Calculated properties

Formula, Symmetry, Method, Cell volume per atom [Å^3/atom], experiment
Ba4ZrAs4, No. 137, r²SCAN+rVV10, 35.2, -
CaAuAl3, I4mm, r2SCAN, 20.1, -
Sr3Mg2Zn4, No. 12, r2SCAN, 27.2, -
Rh3VS4, No. 215, r2SCAN, 20.4, -
Ni3Zn22, No. 12, r2SCAN, 13.6, -
K2Fe4Cm2O11, No. 65, r²SCAN+U, 12.1, -
RbAuSiH6, No. 1, r2SCAN, 15.7, -
AcSi7P10, P1, r2SCAN, 19.9, -
Li4PaO5, I4/m, r2SCAN, 10.2, -
Y2TiIr3, No. 194, r2SCAN, 18.2, -
K3PmTm2O6, C2/m, r2SCAN, 16.0, -
La15MgIn4, No. 123, r2SCAN, 32.9, -
U3Pd3Sb4, I-43d, r2SCAN, 23.4, -
Zr5Ir6Zn, No. 71, r2SCAN, 17.0, -
Rh4Pb5, Fmmm, r2SCAN, 21.2, volume 20.69 Å³/atom (diffraction)
CaCN2, No. 14, r2SCAN, 14.1, CaCN2 (R-3m): volume 14.54 Å³/atom (diffraction)
Tl2ReBr6, No. 2, r²SCAN+rVV10, 30.2, -
ZrBi, P4/nmm, r²SCAN+rVV10, 25.4, "ZrBi (Cmcm): volume 24.80 Å³/atom (293 K, diffraction)"
C18H14N4O2S, No. 2, r²SCAN+rVV10, 9.9, -
C6H2O2Cl4·3H2O, No. 2, r²SCAN+rVV10, 11.1, "volume 11.63 Å³/atom (115 K, diffraction)"
NASICON-type Na3Sc2(PO4)3, No. 9, r2SCAN, 13.1, volume 13.03 Å³/atom (diffraction)
Ag2CdCl5, No. 63, r²SCAN+rVV10, 25.8, -
Na2AgHgCl5, No. 36, r²SCAN+rVV10, 24.1, -
FePd4Zn3, No. 123, r2SCAN, 13.9, -